{"formula": "ordered Hf₀.₇₅Ti₀.₂₅O₂", "sg": "#65", "xc": "HSE06", "remark": "doubtful: it includes the strain energy of another functional's geometry", "configurational energy (Immm ordering taken as zero) [meV per atom]": -0.939}
{"formula": "Au5Hg", "sg": "P3m1", "xc": "PET-OMAD-S (machine-learned potential)", "V/N [Å3/atom]": 17.6}
{"formula": "FeO", "sg": "Fm-3m", "case": "started as R-3m", "xc": "BLYP", "magnetization M [Bohr magnetons per atom]": 2.00}
{"formula": "ordered In₀.₅Ga₀.₅Sb", "sg": "#156", "case": "+4.5% shear deformation between [11-20] and [1-100]", "xc": "PBE", "ΔE vs. the undeformed cell [meV per atom]": 4.531, "shearing stress (τ) [GPa]": 0.952}
{"formula": "ScIrSi₃", "sg": "#107", "xc": "PBE", "bulk modulus B_0 [GPa]": 130}
{"formula": "SnSi₅", "sg": "#156", "case": "-1% equibiaxial strain in (0001)", "xc": "PET-MAD-S 1.6 (machine-learned potential)", "V/N [Å3/atom]": 22.0}
{"formula": "Hf₃NbN₄", "sg": "#15", "xc": "PBE", "V/N [Å3/atom]": 11.5}
{"formula": "PtAsCu6", "sg": "Fm-3m", "xc": "PBE", "bulk modulus B_0 [GPa]": 144}
{"formula": "CrFeRh₂", "sg": "#47", "xc": "PBEsol", "remark": "doubtful", "unit-cell parameter a [Å]": 2.641, "b-axis lattice constant [Å]": 3.590, "c lattice constant [Å]": 5.311, "calculated density [g/cm^3]": 10.34, "mean nearest-neighbour distance [Å]": 2.592}
{"formula": "Al₃As₂Sb", "sg": "#119", "xc": "r2SCAN+D3(BJ)", "direction-averaged hole mass m_h (harmonic mean) [m₀]": 0.243}
{"formula": "ScCu₆Al₆", "sg": "#71", "xc": "r²SCAN", "remark": "doubtful: it includes the strain energy of another functional's geometry", "formation energy per atom [eV per atom]": -0.37}
{"formula": "TiSnO₄", "sg": "#65", "xc": "AM05", "V/N [Å3/atom]": 11.5}
{"formula": "Pt₄Au₃Ag₂Sn₃", "sg": "#164", "xc": "PBEsol", "V/N [Å3/atom]": 17.4}
{"formula": "AlNbP₂I₂", "sg": "#10", "xc": "PBE+D3(BJ)", "mean Al-site bond distance (CN = 4) [Å]": 2.390}
{"formula": "Fe₂IrPd", "sg": "#123", "case": "+1.6% equibiaxial strain in (001)", "xc": "PBE", "maximum site-projected spin moment [Bohr magnetons]": 2.923, "ΔE vs. the undeformed cell [meV per atom]": 5.049, "mean in-plane stress σ_∥ (positive = tensile) [GPa]": 3.358}
{"formula": "LiAlMn4Se8", "sg": "F-43m", "xc": "PBEsol", "remark": "not the ground state", "N(E) within ~0.4 eV of E_F [states/eV per atom]": 0.604, "degree of spin polarisation around E_F [%]": 7.79, "maximum site-projected spin moment [Bohr magnetons]": 3.323}
{"formula": "α-lead monoxide", "sg": "#129", "case": "-1% equibiaxial strain in (001)", "expt.": "unstrained PbO (P4/nmm): smallest direct gap = 2.84 eV (300 K, optical absorption)", "xc": "HSE06@PBE", "theoretical lowest direct bandgap [eV]": 3.244}
{"formula": "TiRuCN", "sg": "#160", "xc": "r²SCAN", "N(E) within ~0.2 eV of E_F [states/eV per atom]": 0.585, "Fermi-surface average of v_F [10⁵ m/s]": 2.762}
{"formula": "NiSn", "sg": "#62", "case": "-2.25% [001] uniaxial strain", "xc": "PBEsol", "remark": "without LO-TO splitting", "maximum zone-center phonon frequency (no LO-TO splitting) [cm-1]": 223}
{"formula": "HfGeO4", "sg": "I-4m2", "xc": "PBE", "remark": "without LO-TO splitting", "maximum zone-center phonon frequency (no LO-TO splitting) [cm-1]": 714}
{"formula": "half-Heusler HfPtSn", "xc": "GW (G0W0 from PBE)", "theoretical energy band gap [eV]": 1.18}
{"formula": "SnCSi₆", "sg": "#160", "xc": "PBE", "V/N [Å3/atom]": 19.1}
{"formula": "Ag₂SnBr₆", "sg": "#225", "xc": "PBEsol", "theoretical energy band gap [eV]": 0.44}
{"formula": "AgFeC₂O₆", "sg": "#148", "case": "-3% [0001] uniaxial strain", "xc": "r²SCAN", "remark": "not the ground state", "magnetization M [Bohr magnetons per atom]": 0.50}